BaLa₂Sc₂O₇ (I4/mmm, no. 139) / DFT (r2SCAN) / volume: 15 Å³ per atom
Mg₇HgIn₈Se₁₆S₄ (P3m1, no. 156) / HSE06+D3 / net magnetic moment: 0.0 μB per atom
Ti2AlO (P63/mmc), (10-11) surface / DFT (r2SCAN) / surface energy: 1.7 J/m²
Be₂SnGeP₄ (I-4, no. 82) / DD-r²SCANH with spin-orbit coupling / theoretical band gap: 1.6 eV
Th₂Al₂C₃ (Pnnm, no. 58), (021) surface / DFT (r2SCAN) / surface energy: 1.5 J/m²
Hg7Cd24MoTe32 (P-42m) / r²SCAN+rVV10 / formation energy: -0.4 eV per atom
tetragonal chalcocite (Cu₂S), (101) surface, slab: large / the study of adsorption in HSE06 (starting from r²SCAN's structures) (remark: at this coverage) / adsorption energy of H by HSE06: 0.12 eV
perovskite CaMnO₃ (Pnma, no. 62) / DFT (r2SCAN) / largest atomic moment: 2.41 μB / magnetisation: 0.00 T / lead of parallel spins over the best other order: -42 meV per magnetic atom [observed: ordered moment 2.75 μB (orthorhombic perovskite, for Mn)]
BaNb₄O₁₁ (P6₃22, no. 182) / DFT (r2SCAN) / volume: 14 Å³ per atom
Cu₂MoO₄ (Fddd, no. 70) / hybrid DFT (HSE06) / theoretical band gap: 2.5 eV
MoMnB₂ (Pmmn, no. 59) / DFT (r2SCAN) / net magnetic moment: 0.6 μB per atom
Ba3PtGa2 (Pnma), neutral Ga vacancy / DFT (r2SCAN) / change of the net moment by a vacancy: 0.10 μB
Sc₂GeO₅ (C2/c, no. 15) / r²SCAN+rVV10 / volume: 13 Å³ per atom [observed: volume 12.69 Å³/atom (diffraction)]
YSc2Sn (Cmcm) / DFT (r2SCAN) / volume: 26 Å³ per atom
Cu₂SeBr (I-42d, no. 122), (101) surface / r²SCAN+rVV10 / work function: 5.7 eV
InGaO2 (Pbca) / DFT (r2SCAN) / electronic permittivity: 7.36 / lowest optical vibration at Γ: -29 cm⁻¹ / highest vibration at Γ, with the longitudinal shift: 805 cm⁻¹
Cu₂HgSiS₄ (Pmn2₁, no. 31) / the study of doping limits (r²SCAN+rVV10, against HSE06's band edges) / n-type doping limit below the conduction-band bottom: 0.735 eV / p-type doping limit above the valence-band top: 0.14 eV
Ti₆NbRh₅ (Immm, no. 71) / DFT (r2SCAN) / volume: 15 Å³ per atom
Na2LiAlF6 (P21/c) / r²SCAN+rVV10 / theoretical band gap: 8.6 eV
Mg₂ZrIr₃ (P-3m1, no. 164), (10-10) surface / DFT (r2SCAN) / surface energy: 2.2 J/m²
Cu₁₆Zn₇TiSn₈Se₂₄S₈ (P1, no. 1) / DFT (r2SCAN) (remark: the magnetic order is undecided) / largest atomic moment: 1.13 μB / magnetisation: 0.02 T / lead of parallel spins over the best other order: -1 meV per magnetic atom
CuAlTeSe (Cc, no. 9) / HSE06+D3 / volume: 24 Å³ per atom
MgZn3Te4 (I-42m) / hybrid DFT (HSE06) / theoretical band gap: 2.5 eV [observed: MgZn3Te4 (alloy, F-43m): band gap 2.4 eV (UV-vis-NIR transmittance)]
ZrNi₄In (F-43m, no. 216), (311) surface / DFT (r2SCAN) / surface energy: 2.0 J/m²